Crystal; Space group; Method; Result; expt.
NiAs-type MnAs; -; DFT (r2SCAN); V/N 17 Å³/atom; MnAs (Pnma): volume = 16.73 Å³/atom (diffraction)
CuSbS3; P21/c; r2SCAN+rVV10 with independent particles and HSE06's gap; "polarization anisotropy of the absorption onset 0.32 eV; electronic contribution to the relative permittivity at the independent-particle level 9.36; α(589 nm) 3.95 per μm"; -